DFT results

DFT-PBEsol run on tetragonal Ni5Co4 in I4/mmm finished: density of states within about 0.2 eV of the Fermi level = 1.036 states/eV per atom, spin polarisation near the Fermi level = -69.64 %, shear modulus (Hill average) = 121.2 GPa, Young's modulus (Hill average) = 310.7 GPa, elastic constant C11 = 440.4 GPa, elastic constant C12 = 86.48 GPa
GAM run on tetragonal Cu4Ti3 in I4/mmm finished: density of states within about 0.2 eV of the Fermi level = 0.569 states/eV per atom, spin polarisation near the Fermi level = -4.27 %, largest spin moment on one atom = 0.320 μB [measured: ordered moment = 0.17 μB (single crystal, for Ti, 5 K, single-crystal neutron diffraction)]
DFT-PBEsol run on rhombohedral Y2LaSi6 in R-3m finished: density of states within about 0.2 eV of the Fermi level = 0.627 states/eV per atom
DFT (r2SCAN) run on tetragonal NiSrSiN in P4/nmm finished: density of states within about 0.2 eV of the Fermi level = 0.337 states/eV per atom
DFT (r2SCAN) run on trigonal Zn2Ag2CaBa in P-3m1 finished: density of states within about 0.2 eV of the Fermi level = 0.604 states/eV per atom
DFT-PBEsol run on ZrTi2Ru in P4mm finished: density of states within about 0.2 eV of the Fermi level = 1.286 states/eV per atom, mean Fermi velocity = 2.776 10⁵ m/s, shear modulus (Hill average) = 59.75 GPa, Young's modulus (Hill average) = 157.5 GPa, elastic constant C11 = 258.1 GPa, elastic constant C12 = 87.32 GPa
HSE12s run on cubic RuTi3 in Fm-3m (remark: doubtful: the cells may be in different spin or electronic states, so their differences needn't come from the stated change) finished: density of states within about 0.2 eV of the Fermi level = 1.485 states/eV per atom, mean Fermi velocity = 3.184 10⁵ m/s
PBEsol+SOC run on cubic Co4YMg in F-43m finished: density of states within about 0.2 eV of the Fermi level = 1.278 states/eV per atom, largest spin moment on one atom = 1.258 μB, largest orbital moment on one atom, in size = 0.091 μB [measured: ordered moment = 1 μB (for Co, spontaneous magnetization per Co atom)]
hybrid DFT (HSE06) run on tetragonal RuRhTa2 in P4/mmm finished: density of states within about 0.2 eV of the Fermi level = 0.707 states/eV per atom, shear modulus (Hill average) = 59.11 GPa, Young's modulus (Hill average) = 165.0 GPa, elastic constant C11 = 397.3 GPa, elastic constant C12 = 178.7 GPa, elastic constant C13 = 206.9 GPa
DFT-PBEsol run on orthorhombic Sn2Hf in Cmcm, (001)-plane biaxial strain: -0.75% finished: density of states within about 0.2 eV of the Fermi level = 0.369 states/eV per atom, energy relative to the unstrained cell = 0.900 meV/atom, mean in-plane stress, positive in tension = -0.942 GPa
optB88-vdW run on ZrSeTe in C2/m finished: density of states within about 0.2 eV of the Fermi level = 0.144 states/eV per atom
DFT-PBEsol run on tetragonal Al2Co3V in P4/mmm, uniaxial [001] strain of -1.2% finished: density of states within about 0.2 eV of the Fermi level = 0.758 states/eV per atom, spin polarisation near the Fermi level = 68.19 %, largest spin moment on one atom = 0.691 μB, energy relative to the unstrained cell = 0.936 meV/atom, uniaxial stress, positive in tension = -1.905 GPa
hybrid DFT (HSE06) run on tetragonal AgCu2Y3 in P4/mmm, fixed Y3Au2Ag cell finished: density of states within about 0.2 eV of the Fermi level = 0.535 states/eV per atom
DFT (r2SCAN) run on tetragonal RhMoZrHf in P4mm finished: density of states within about 0.2 eV of the Fermi level = 0.776 states/eV per atom, mean Fermi velocity = 3.560 10⁵ m/s, Drude plasma energy (mean over directions) = 4.468 eV, Drude plasma energy (in the basal plane) = 4.603 eV, Drude plasma energy (along c) = 4.184 eV, resistivity times mean free path, ρλ (mean over directions) = 11.57 10⁻¹⁶ Ω m²
hybrid DFT (HSE06) run on TiCoSi in P4/nmm, at 5 GPa finished: density of states within about 0.2 eV of the Fermi level = 0.563 states/eV per atom
optB86b-vdW run on orthorhombic TlNb8 in Fmmm finished: density of states within about 0.2 eV of the Fermi level = 0.977 states/eV per atom